First-principles data

We ran GLLB-SC on MgZn₂O₃ [P3m1] and found that its calculated E_g (direct) is 3.066 eV. Experiment gives MgZn2O3 (alloy, P63mc) a band gap of 3.99 eV (film, optical transmission).
When a 2D sheet of Sn₂SSe₃ is calculated with HSE06@PBE (remark: doubtful), the ionization potential is 6.7 eV.
We ran DFT-r2SCAN on fluorite TiO2 [Fm-3m] and found that its calculated E_g (direct) is 2.205 eV. Measurements on TiO2 (anatase, I41/amd) find a smallest direct gap of 3.98 eV (experiment quoted from earlier work).
When NbVMoO₈ [Cm] is calculated with LDA+U, the calculated band gap is 0.9 eV.
We ran DFT-PBEsol on Sn₃Si₅ [C2/c] and found that its calculated band gap is 0.4 eV.
When Al₄P₃As [P-4m2] (+2.25% isotropic strain within the (001) plane) is calculated with DFT-PBE (remark: without LO-TO splitting), the ω_max(Γ) is 433 cm^-1.
We ran PET-OMat-S (machine-learned potential) on titanium monoaluminide [P-6m2] (-1% isotropic strain within the (0001) plane) and found that its V/N is 16 Å3/atom.
We ran DFT-PBE on a 2D sheet of HfVSe₄ and found that its DOS near E_F (about ±0.2 eV) is 0.688 states/eV per atom, its maximum local spin moment is 0.000 μ_B and its electron spin polarization in an energy window around E_F is 74.57 %.